With r²SCAN, we obtain for La6Co2Pd [P-31m, #162] a mass density of 5.900 g/cm^3, a mean nearest-neighbor separation of 2.778 angstrom, a unit-cell edge length a of 7.135 angstrom, a lattice parameter c of 6.752 angstrom and a mean distance d_avg of the 6 nearest atoms from the Pd site of 2.937 angstrom.

With MACE-MPA-0 (machine-learned potential), we obtain for ordered GeS0.2Te0.8 [Imm2, #44] an enthalpy of formation of -0.11 eV atom⁻¹.

With r²SCAN, we obtain for Gd2NBi [P4/nmm, #129] an enthalpy of formation of -1.45 eV atom⁻¹.

Calculations on Cd3Mg3S2Se4 [P3m1] with r²SCAN yield an electron band mass of 0.19 m_0.

With GGA-PBEsol, we obtain for CsLaPbF6 [P321, #150] (P3 chemical order, 40% hetero-pairs) an electron band mass of 0.79 m_0.

Calculations on orthorhombic MgSiN2 ([001] axis strained uniaxially by +1.6%) with r²SCAN yield a calculated E_g of 4.73 eV. Experiment gives unstrained MgSiN2 (wurtzite-type superstructure, orthorhombic, Pna21) a band gap of 5.6 eV (powder, X-ray absorption and emission spectroscopy).

Calculations on Mg2GaVO6 [R3, #146] with HSE yield a calculated E_g of 3.41 eV.

Calculations on YCoNi3Sn6 [Cm, #8] (under biaxial strain of -1% in the (001) plane) with r²SCAN yield a unit-cell edge length a of 9.259 angstrom, a unit cell dimension b of 9.379 angstrom, a lattice parameter c of 6.709 angstrom, a mass density of 8.170 g/cm^3, a mean nearest-neighbor separation of 2.559 angstrom and a shortest center-to-vertex distance in the Y coordination polyhedron of 3.147 angstrom.

Calculations on VTe [Cmcm, #63] (under biaxial strain of -2% in the (001) plane) with HSE12s yield a maximum atom-resolved spin moment of 2.554 μ_B.

Calculations on LiCd2GaS4 [I-4, #82] (under biaxial strain of +4.5% in the (001) plane) with r²SCAN yield an electron band mass of 0.22 m_0.

Calculations on chalcopyrite CuAlS2 (under biaxial strain of +0.5% in the (001) plane) with HSE yield a calculated lowest direct bandgap of 3.175 eV, a direction-averaged hole mass m_h (harmonic mean) of 0.793 m_0, an E(ε) − E(0) of 0.182 meV/atom and a ⟨σ_∥⟩ (tension positive) of 0.654 GPa. Experimentally, unstrained CuAlS2 (I-42d) has a hole mass of 1.1 m_e (single crystal, heavy holes, topmost valence band V1, from exciton translation mass 1.0-1.3, exciton reflectivity analysis). Experimentally, unstrained CuAlS2 (chalcopyrite, I-42d) has a band gap of 3.49 eV.

Calculations on Sr3AsClBr2 [P4/mmm] with MACE-MPA-0 (machine-learned potential) (remark: without LO-TO splitting) yield a highest Γ-point phonon frequency of 153 cm⁻¹.